DFT results

GW (G0W0 from PBEsol) predicts that BAlN2 (P-4m2) has a calculated Eg^dir of 4.526 eV.
PBE0 predicts that Zn6GaAl3O12 (Cm) (uniaxially strained by +2% along [001]) has a calculated Eg^dir of 3.892 eV.
HSE06 predicts that ordered Ge0.25Si0.75 (P3m1) (at 2 GPa) has a calculated Eg^dir of 1.477 eV.
r2SCAN+rVV10 gives GeZrO3 (I4/m) (at 1.5 GPa) a calculated Eg^dir of 1.966 eV.
HSE06@PBE predicts that Cs2SnBr2I4 (Imm2) has a calculated Eg^dir of 1.248 eV. In the lab, Cs2SnBr2I4 (alloy, Fm-3m) shows a band gap of 1.4 eV (film, from diffuse reflectance spectra).
HSE06@PBE gives B6N5As (R32) a calculated Eg^dir of 2.506 eV.
HSE06@PBE predicts that 3R-GaSe (biaxially strained by +0.8% in the (0001) plane) (remark: doubtful: the step to a band edge, which was taken from another method's bands, may not hold here) has a calculated Eg^dir of 1.121 eV. Experimentally, unstrained GaSe (R3m) has a band gap of 2.01 eV (295 K, photoluminescence peak).
PBE0@PBE predicts that YGaN2 (R-3m) (keeping the YInN2 lattice) has a calculated Eg^dir of 2.585 eV.
HSE06@PBE predicts that InGa2AlO6 (R3) has a calculated Eg^dir of 4.666 eV.
PBEsol gives MgCd2ZnO4 (Pm) (biaxially strained by -0.8% in the (100) plane) a calculated Eg^dir of 0.468 eV.
LDA gives LuInTa2O8 (P2) (+1.5% biaxial strain in the (001) plane) a calculated Eg^dir of 3.749 eV.
r2SCANh predicts that Si5Ge3 (P-43m) (-2.25% uniaxial strain along [110], other dimensions held) has a calculated Eg^dir of 0.916 eV.
PBEsol gives Ag3Cu5O4 (Cm) a calculated Eg^dir of 0.331 eV.
rev-vdW-DF2 predicts that AlP (P6_3/mmc) has a calculated Eg^dir of 1.062 eV. When AlP (cubic, F-43m) is measured, the smallest direct gap is 3.6 eV (4.2 K, at Γ point).
HSE06@PBE predicts that SiC (P6_3mc) (biaxially strained by +1% in the (0001) plane, cell otherwise fixed) has a calculated Eg^dir of 4.125 eV. In experiments on unstrained SiC (3C, F-43m), the smallest direct gap is 6.0 eV (298 K).
PBEsol predicts that K2TaNbO6 (P4/mmm) (uniaxially strained by +3% along [100]) has a calculated Eg^dir of 1.948 eV.
HSE06@PBE predicts that rock-salt BaSe has a calculated Eg^dir of 2.971 eV. When it is measured, the smallest direct gap is 3.66 eV (NaCl type, single crystal, 2 K, direct gap at X point).
r2SCAN0 gives TaVO5 (Pm) (at 9 GPa) a calculated Eg^dir of 3.680 eV.
PBEsol predicts that ScAlO3 (I4/mcm) (at 16 GPa) has a calculated Eg^dir of 2.670 eV.
PBEsol predicts that ordered Sc0.75Ga0.25N (R-3m) has a calculated Eg^dir of 1.483 eV.
GW (G0W0 from PBEsol) predicts that LiBaAs (P-6m2) (-2.4% biaxial strain in the (0001) plane) has a calculated Eg^dir of 1.061 eV.
HSE06@PBE predicts that ordered GeS0.25Se0.75 (Pm) (uniaxially strained by -0.75% along [010]) (remark: doubtful: the step to a band edge, which was taken from another method's bands, may not hold here) has a calculated Eg^dir of 1.488 eV.
PBE gives CuCo4InS8 (F-43m) (at 4 GPa) a calculated Eg^dir of 0.663 eV.
HSE06@PBE gives ZnSiN2 (R3m) a calculated Eg^dir of 2.055 eV.